Simulation summary

| compound | symmetry | case | functional | remark | result | experiment |
|---|---|---|---|---|---|---|
| tin monosulfide (SnS) | Pnma, orthorhombic | - | DFT-HSE06 | - | calculated E_g 1.06 eV | band gap = 1.05 eV (alpha-SnS, orthorhombic Pnma) |
| SnWO5 | I4mm | - | DFT-PBE | doubtful | orientationally averaged effective hole mass (harmonic average) 1.550 m0 | - |
| MoNi₂Si₄Ti | P2/m, monoclinic | - | DFT-PBE | - | ⟨d⟩ from the Mo site to its 10 NNs 2.656 angstrom | - |
| Co₂NiRuSi₈ | R3m, rhombohedral | at 7.5 GPa | DFT-PBEsol | - | electronic DOS in a window of about ±0.4 eV centered on the Fermi energy 0.298 states/eV per atom | - |
| SiGe | Cm | - | MS2 | doubtful: it includes the strain energy of another functional's geometry | E_form 0.04 eV/atom | - |
| Al₂CNZr₄ | P3̄m1, trigonal | - | optB88-vdW | doubtful: it includes the strain energy of another functional's geometry | E_form -0.98 eV/atom | - |
| ordered GaSe₀.₆₂₅S₀.₃₇₅ | P3m1, trigonal | - | RPBE+D3 | - | orientationally averaged effective hole mass (harmonic average) 0.313 m0 | - |
| Cu3TeS3Cl | R3m | -0.8% biaxial strain in the (0001) plane | PBE+D3(BJ) | - | calculated E_g 0.76 eV | - |
| zinc blende gallium phosphide | F4̄3m, cubic | - | GW (G₀W₀@PBE) | - | calculated E_g 2.24 eV | band gap = 2.27 eV |
| ordered Mg₀.₅Zn₀.₅O | I4₁/amd, tetragonal | [100] axis strained uniaxially by +1% | rigid-ion Morse (force field) | - | average volume per atom 9.3 A^3/atom | - |
| ordered PbHf₀.₅Zr₀.₅O₃ | P4/mmm, tetragonal | - | SevenNet-0 (machine-learned potential) | - | average volume per atom 14.6 A^3/atom | - |
| zinc sulfide (ZnS) | P6₃mc, hexagonal | initial structure: P63mc, variant 1 | DFT-PBE | - | E_form -0.80 eV/atom | ZnS (F-43m): formation enthalpy = -205.98 kJ/mol, or -1.0674 eV/atom (298 K, more stable of two crystalline forms) |
| SrPbPI | Pmm2 | - | PBE+D3(BJ) | - | average volume per atom 43.2 A^3/atom | - |
| TiC | P-6m2 | - | DFT-PBEsol | doubtful: it includes the strain energy of another functional's geometry | E − E_rocksalt 703.4 meV per atom | - |
| Pb2ZrTiO6 | P4mm | - | DFT-PBE | - | energy per atom referenced to the I4mm structure -11.50 meV per atom | - |
| CaGeIn | P6̄2m, hexagonal | - | DFT-r2SCAN | - | mass per unit volume 5.130 g/cm^3; average nearest-neighbor distance 2.915 angstrom; unit-cell parameter a 7.456 angstrom; lattice parameter c 4.589 angstrom; ⟨d⟩ from the In site to its 12 NNs 3.246 angstrom | - |